Measurements on B6 Co19 Nd5 (P6/mmm) find a volume of 12.66 Å³/atom (diffraction). At the DFT (PBE) level, B6 Co19 Nd5 (space group P6/mmm) shows a mean atomic volume of 12.5 Å³/atom.

According to DFT (PBEsol), Hf1 O6 Sr2 Ti1 (space group Amm2) has a mean atomic volume of 12.9 Å³/atom.

Experimentally, ZrAl3 (I4/mmm) has a volume of 17.26 Å³/atom (diffraction). According to DFT (PBEsol), D023 zirconium trialuminide has a mean atomic volume of 17.0 Å³/atom.

At the PET-MAD-S 1.6+D3(BJ) (machine-learned potential) level, Mo1 S3 Se1 W1 (space group P3m1) (+2% biaxial strain in the (0001) plane) shows a mean atomic volume of 19.2 Å³/atom.

According to MACE-MPA-0 (machine-learned potential), HfZrMo2O8 (space group C222) has a mean atomic volume of 14.2 Å³/atom.

When FeRh (Pm-3m) is measured, the volume is 13.41 Å³/atom (diffraction). According to DFT (r2SCAN), CsCl-type iron rhodium has a mean atomic volume of 13.4 Å³/atom.

According to DFT (r2SCAN), O4 Si1 Sn1 (space group Pc) has a mean atomic volume of 17.2 Å³/atom.

At the r2SCAN+D3(BJ) level, Al1 As4 B3 (space group Imm2) (at 1.5 GPa) shows a mean atomic volume of 15.5 Å³/atom.

At the DFT (PBE) level, Ga2YB3N6 (space group P3m1) shows a mean atomic volume of 9.6 Å³/atom.

At the DFT (LDA) level, B5 In1 N4 P2 (space group P3m1) shows a mean atomic volume of 11.1 Å³/atom.

According to SevenNet-0 (machine-learned potential), zinc-blende SiGe has a mean atomic volume of 21.9 Å³/atom.

According to DFT (PBE), Al2 Nb1 O8 Ta1 (space group Cm) (-1.5% biaxial strain in the (001) plane) has a mean atomic volume of 11.8 Å³/atom.

According to DFT (LDA), Ge1 O2 Sn1 (space group P4/nmm) has a mean atomic volume of 14.7 Å³/atom.

At the PET-OMAD-S (machine-learned potential) level, S8 Si1 Ti3 (space group R-3m) shows a mean atomic volume of 18.4 Å³/atom.

At the DFT (PBE) level, Cl1 Cu1 Mg1 P1 (space group I-4m2) shows a mean atomic volume of 18.9 Å³/atom.

According to MACE-MPA-0 (machine-learned potential), Ge2 Pb1 Sn1 (space group P-4m2) (+0.75% uniaxial strain along [100]) has a mean atomic volume of 30.4 Å³/atom.

At the PET-MAD-S 1.6 (machine-learned potential) level, Ba3ZrTi2O9 (space group Pmm2) shows a mean atomic volume of 13.7 Å³/atom.

At the Stillinger-Weber (force field) level, Hg1 S2 Te2 Zn3 (space group P3m1) (-1.5% biaxial strain in the (0001) plane) shows a mean atomic volume of 24.8 Å³/atom.

At the EAM (force field) level, Cu9 Ni1 (space group P-6m2) shows a mean atomic volume of 11.9 Å³/atom.

At the PET-OMat-S (machine-learned potential) level, C2 Zr3 (space group P63/mmc) (at 2 GPa) shows a mean atomic volume of 15.8 Å³/atom.

At the DFT (PBEsol) level, Cd3 Se4 Zn1 (space group Pc) shows a mean atomic volume of 26.7 Å³/atom.

According to DFT (r2SCAN), NaLiCu2Se2 (space group Immm) has a mean atomic volume of 25.7 Å³/atom.

At the PET-OMat-S (machine-learned potential) level, C1 Ge1 Si2 (space group P-4m2) (-1.6% uniaxial strain along [110]) shows a mean atomic volume of 15.3 Å³/atom.

According to PET-OMat-S (machine-learned potential), Ag1 Li2 (space group P6/mmm) has a mean atomic volume of 16.3 Å³/atom.

According to r2SCAN+D3(BJ), Mo2 S3 Se1 (space group Imm2) has a mean atomic volume of 18.5 Å³/atom.

At the PW91 level, Si4 Ti3 W1 (space group Pmmm) shows a mean atomic volume of 14.7 Å³/atom.

At the revPBE+SOC level, Sr2MgWO6 (space group I4/m) (-2% biaxial strain in the (001) plane) shows a mean atomic volume of 12.7 Å³/atom.

In the lab, unstrained SiC (R3m) shows a volume of 10.33 Å³/atom (diffraction). At the DFT (PBEsol) level, 4H-silicon carbide (-2% uniaxial strain along [11-20]) shows a mean atomic volume of 10.2 Å³/atom.

According to DFT (PBEsol), As4 Au4 Co4 La1 Y1 (space group Pm) has a mean atomic volume of 16.7 Å³/atom.

When ZrOS (P213) is measured, the volume is 15.40 Å³/atom (diffraction). At the DFT (PBEsol) level, cubic zirconium oxysulfide (remark: doubtful) shows a mean atomic volume of 15.2 Å³/atom.

According to r2SCAN+D3(BJ)-ATM, Bi1 C2 Nb1 (space group P63mc) has a mean atomic volume of 19.3 Å³/atom.

According to MACE-MPA-0 (machine-learned potential), FeSbO4 (space group Cmmm) has a mean atomic volume of 11.6 Å³/atom.